Task: estimate the r2SCAN+SOC result for La2Zn2PSbO2 (P4mm).
Answer: calculated smallest direct gap 0.211 eV

Q: What does PBEsol+D3(BJ) give for BeHgGeS4 (I-4) (on the lattice of BeHgGeSe4)?
A: The calculated smallest direct gap is 1.140 eV.

Task: estimate the HSE06 hybrid DFT result for B4P2AsSb (Pmm2) (at 10 GPa).
Answer: calculated smallest direct gap 1.394 eV

Task: estimate the PBE0 result for the rubidium sodium zinc arsenide RbNaZn2As2 (P-3m1).
Answer: calculated smallest direct gap 1.863 eV

Q: What does DFT-LDA give for ILiO6Ti2 (R3)?
A: The calculated smallest direct gap is 0.284 eV.

Q: What does HSE06 hybrid DFT give for GeO4Ti (Cmmm) (on the lattice of GeSiO4)?
A: The calculated smallest direct gap is 3.253 eV.

Task: estimate the HSE06 hybrid DFT result for the cadmium zinc telluride Cd5ZnTe6 (P3m1).
Answer: calculated smallest direct gap 1.552 eV

Q: What does r2SCAN meta-GGA give for α-ZnP2 (P43212) (+3% shear strain between [001] and [100])?
A: The calculated smallest direct gap is 1.749 eV.
Measurements on unstrained ZnP2 (P41212) find a smallest direct gap of 2.46 eV (optical spectra).